DFT results

## Sc4Ir3 (R-3m), +1% uniaxial strain along [11-20]
r²SCAN results
unit-cell edge length c: 22.00 Å
ρ: 9.625 g/cm3
mean NN distance: 2.738 Å
shortest Ir–neighbor distance in the first coordination shell: 2.728 Å
longest Ir bond length in the first coordination shell: 2.805 Å
average Poisson strain: -0.344 %

## In4NaI5 (R-3m)
HSE06 results
remark: doubtful: two programs disagree under PBEsol
unit-cell edge length c: 60.80 Å

## CaPS3 (R-3), +3% uniaxial strain along [1-100]
HSE06+D3 results
unit-cell edge length c: 19.80 Å
ρ: 2.249 g/cm3
mean NN distance: 2.186 Å
shortest Ca–neighbor distance in the first coordination shell: 2.837 Å
longest Ca bond length in the first coordination shell: 2.940 Å
average Poisson strain: -0.655 %

## Au5Mn2 (C2/m), no spin
r²SCAN results
unit-cell edge length c: 6.001 Å
ρ: 16.10 g/cm3
mean NN distance: 2.488 Å

## Au4Ge (I-42m)
r²SCAN results
remark: doubtful
unit-cell edge length c: 5.510 Å

## neptunyl fluoride (R-3m), +2% uniaxial strain along [11-20]
rVV10 results
unit-cell edge length c: 14.82 Å
ρ: 6.573 g/cm3
mean NN distance: 2.033 Å
shortest O–neighbor distance in the first coordination shell: 1.773 Å
longest O bond length in the first coordination shell: 1.773 Å
average Poisson strain: -0.626 %
experiment: unstrained NpO2F2 (hexagonal, R-3m): a = 4.17, c = 15.77 Å; unstrained NpO2F2 (rhombohedral, R-3m): density 6.41 g/cm³

## Ru3Ni2GeSi4 (Amm2)
r²SCAN results
remark: doubtful
unit-cell edge length c: 20.19 Å

## Pt3AuZn4 (P4/mmm), +1% uniaxial strain along [100]
r²SCAN results
unit-cell edge length c: 14.06 Å
ρ: 14.82 g/cm3
mean NN distance: 2.669 Å
shortest Zn–neighbor distance in the first coordination shell: 2.644 Å
longest Zn bond length in the first coordination shell: 2.900 Å
average Poisson strain: -0.380 %

## Ag2NaRbTe2 (P-3m1)
HSE06 results
remark: doubtful: two programs disagree under PBEsol
unit-cell edge length c: 9.098 Å

## In2Ag3Cu3 (R-3m), -3% biaxial strain in the (10-10) plane
r²SCAN results
unit-cell edge length c: 13.31 Å
ρ: 9.732 g/cm3
mean NN distance: 2.756 Å
shortest Cu–neighbor distance in the first coordination shell: 2.756 Å
longest Cu bond length in the first coordination shell: 2.927 Å
lattice strain perpendicular to the (10-10) planes: 3.845 %

## Al2Mn3PdZr2 (P3m1), -0.8% biaxial strain in the (10-10) plane
GGA-PBEsol results
unit-cell edge length c: 8.095 Å
ρ: 6.643 g/cm3
mean NN distance: 2.547 Å
shortest Pd–neighbor distance in the first coordination shell: 2.553 Å
longest Pd bond length in the first coordination shell: 2.875 Å
lattice strain perpendicular to the (10-10) planes: 0.764 %

## chalcopyrite silver gallium sulfide, +1.2% biaxial strain in the (100) plane
r²SCAN results
unit-cell edge length c: 10.53 Å
ρ: 4.634 g/cm3
mean NN distance: 2.357 Å
shortest S–neighbor distance in the first coordination shell: 2.291 Å
longest S bond length in the first coordination shell: 2.562 Å
lattice strain perpendicular to the (100) planes: -1.606 %
experiment: unstrained AgGaS2 (I-42d): c = 10.28 Å; unstrained AgGaS2 (chalcopyrite, I-42d): density 4.72 g/cm³ (X-ray)

## In2AgPt3 (P4/mmm)
GGA-PBEsol results
remark: doubtful
unit-cell edge length c: 11.24 Å

## In3MgBa (I-4m2), -1.5% uniaxial strain along [100]
r²SCAN results
unit-cell edge length c: 12.64 Å
ρ: 5.753 g/cm3
mean NN distance: 3.067 Å
shortest In–neighbor distance in the first coordination shell: 2.877 Å
longest In bond length in the first coordination shell: 2.970 Å

## ZnHgSSe (P3m1), -4.5% biaxial strain in the (10-10) plane
GGA-PBEsol results
unit-cell edge length c: 6.384 Å
ρ: 6.845 g/cm3
mean NN distance: 2.373 Å
shortest Hg–neighbor distance in the first coordination shell: 2.502 Å
longest Hg bond length in the first coordination shell: 2.591 Å
lattice strain perpendicular to the (10-10) planes: 5.019 %

## β-krypton difluoride
r2SCAN+D3(BJ) results
remark: doubtful
unit-cell edge length c: 5.809 Å
experiment: a = 4.585, c = 5.827 Å (193 K)